(111)-oriented PdTe2 surface in Pa-3, cubic, 3.8 Å film | PET-OMAD-S (machine-learned potential) | surface energy γ: 0.51 J/m2
(100)-oriented RuSe2 surface in Pnnm, orthorhombic, 12.3 Å film | HSE | calculated band gap: 0.00 eV; vs experiment: bulk RuSe2 (Pa-3): optical gap 1.0 eV (300 K, direct)
rock-salt LaS in Fm-3m, (001) surface, 8.7 Å film | GGA-PBEsol | calculated band gap: 0.00 eV; vs experiment: bulk LaS (Fm-3m): band gap 0 eV (a metal, no gap)
portlandite CaH2O2, isolated sheet, 1 layer | PBE+D3(BJ) | electron affinity (EA): 1.20 eV
Y2O3, (0001) thin film, about 10 Å thick, with Ga for the outermost Y | r²SCAN | electron affinity (EA): 2.18 eV
siderite (FeCO3) in R-3c, rhombohedral, point defect N_O, 16.7% N | GGA-PBE (remark: doubtful) | DOS within ~0.4 eV of EF: 0.551 states/eV per atom | DOS spin polarization near EF: -62.39 %
NbTaC in P3m1, trigonal, neutral point defect Ta_i, 27-atom cell, from the pure elements | PET-OMAD-S (machine-learned potential) | formation energy E_f: 6.38 eV
chalcopyrite AlAgSe2 in I-42d, tetragonal | LDA | electron band mass: 0.12 m₀
Cs2GeI6 in Fm-3m, cubic | GGA-PBEsol | calculated band gap: 0.00 eV
AlSc3N4 in I4/mmm, tetragonal, point defect Pb_Al, 1 in 4 | r²SCAN | cell length a: 4.478 Å | lattice parameter c: 8.942 Å | average of the 6 shortest interatomic distances from the doping site: 2.395 Å | change in average atomic volume: 4.053 %
(100)-oriented SnPd2Ge surface in Pmn21, orthorhombic, 5.3 Å film | GGA-PBEsol (remark: doubtful: it includes the strain energy of another functional's geometry) | surface energy γ: 1.22 J/m2
(001)-oriented C49 HfGe2 surface, 5.6 Å film | r²SCAN | ⟨dNN⟩: 2.628 Å | vertical distance between the film's topmost and bottommost nuclei: 3.972 Å | min. internuclear distance: 2.486 Å
(311)-oriented fcc Mg surface, 9.5 Å film | WC | work function φ: 3.70 eV; vs experiment: Mg (P63/mmc): work function 3.7 eV (approximate value)
MoWS2Te2 in P-6m2, hexagonal | rev-vdW-DF2 | enthalpy of formation: -0.47 eV atom⁻¹
Sn3SiGe2C6 in Cm, monoclinic, point defect B_Ge, 1 in 6 | LDA (remark: doubtful: it includes the strain energy of another functional's geometry) | ΔE_sub: 1.62 eV
MoW2S3Se3 in Cm, monoclinic | LDA | enthalpy of formation: -0.85 eV atom⁻¹